InCuFe2Se4 (I-42m): calculated and measured properties

### Lattice constant c
| source | value | notes |
|---|---|---|
| expt. | 11.495 Å | powder X-ray diffraction |
| PBEsol | 11.22 Å | calculated |
| r2SCAN | 11.63 Å | calculated |

### Lattice constant a
| source | value | notes |
|---|---|---|
| expt. | 5.769 Å | powder X-ray diffraction |
| r2SCAN | 5.681 Å | calculated |
| PBEsol | 5.629 Å | calculated |